{"compound": "β-triniobium octabromide", "method": "B3LYP", "remark": "it relaxed far from the starting structure", "volume [Å³/atom]": 44, "measured": "volume 25.64 Å³/atom (diffraction)"}
{"compound": "zinc-blende magnesium sulfide", "method": "BEEF-vdW", "lattice constant a [Å]": 5.709, "measured": "a = 5.62 Å (zincblende)"}
{"compound": "aluminum chloride", "space_group": "C2/m, #12", "method": "HSE06+D3", "theoretical least direct gap [eV]": 6.73}
{"compound": "CaGa2O4", "space_group": "Pna21", "method": "r2SCAN meta-GGA", "volume [Å³/atom]": 13, "measured": "volume 12.69 Å³/atom (diffraction)"}
{"compound": "KY(TeO3)2", "space_group": "Pnma, #62", "method": "revTPSS", "formation energy [eV/atom]": -1.9}
{"compound": "orpiment (arsenic trisulfide)", "method": "DFT-LDA", "longitudinal speed of sound [km/s]": 3.69, "transverse speed of sound [km/s]": 2.22, "Debye temperature [K]": 251, "measured": "As2S3 (amorphous): longitudinal speed of sound 2.6 km/s (298 K), transverse speed of sound 1.49 km/s (290 K), Debye temperature 165 K (low-temperature limit)"}
{"compound": "zinc-blende InAs", "space_group": "F-43m", "method": "r2SCANh", "theoretical band gap [eV]": 0.5, "measured": "band gap 0.35 eV (bulk)"}
{"compound": "cesium tetrachlorocuprate", "space_group": "Pnma, #62", "method": "r2SCAN+U+rVV10", "volume [Å³/atom]": 32, "measured": "volume 32.86 Å³/atom (diffraction)"}
{"compound": "ulexite (NaCaB5O6(OH)6·5H2O)", "method": "r2SCAN+D3", "volume [Å³/atom]": 8, "measured": "volume 8.61 Å³/atom (diffraction)"}
{"compound": "Cu3N", "space_group": "Pm-3m", "method": "vdW-DF2", "lattice constant a [Å]": 3.940, "measured": "a = 3.813 Å (anti-ReO3 type)"}
{"compound": "europium diselenide", "space_group": "I4/mcm, #140", "method": "RPBE", "spin moment of Eu [μB]": 6.78}
{"compound": "EuCdGeS4", "space_group": "Ama2, #40", "method": "r2SCAN0", "formation energy [eV/atom]": -1.2}